We ran HSE06@PBE on Cd3ZnPbSeTe4 [C222] and found that its calculated energy band gap is 0.7 eV.
We ran DFT (PBEsol) on a sheet of Zr2S3Se and found that its electron affinity (EA) is 5.3 eV.
We ran PET-OMat-S (machine-learned potential) on W3MoS4Te4 [P3m1] (remark: doubtful: it includes the strain energy of another functional's geometry) and found that its ΔHf is -0.4 eV per atom.
We ran r2SCAN meta-GGA on MoO2 [Fd-3m] and found that its volume is 12 A^3/atom. Measurements on MoO2 (P21/c) find a volume of 10.83 Å³/atom (diffraction).
When WGeSi [Cmcm] ((010) in-plane biaxial strain of +2%, no out-of-plane cell relaxation) is calculated with DFT (PBE), the calculated energy band gap is 0.0 eV.
When KCs3BrICl2 [P4/mmm] (+3% shear strain between [001] and [100]) is calculated with DFT-LDA, the directionally averaged hole effective mass (harmonic mean) is 0.888 m₀, the E(ε) − E(0) is 0.459 meV/atom and the shear stress is 0.116 GPa.
We ran DFT (PBE) on RuNi3Si4 [Pm] (+1% biaxial strain parallel to (001)) and found that its a-axis length is 5.502 Å, its cell length b is 3.099 Å, its unit cell dimension c is 5.983 Å, its mass per unit volume is 6.339 g/cm³, its mean NN distance is 2.330 Å and its shortest bond length from Si to its first coordination sphere is 2.308 Å.
We ran DFT (PBE) on SnGeSi2O8 [C2] (+2.4% biaxial strain in the (100) plane, other dimensions held) and found that its directionally averaged hole effective mass (harmonic mean) is 3.760 m₀, its E(ε) − E(0) is 1.544 meV/atom and its mean biaxial stress (tension positive) is 0.950 GPa.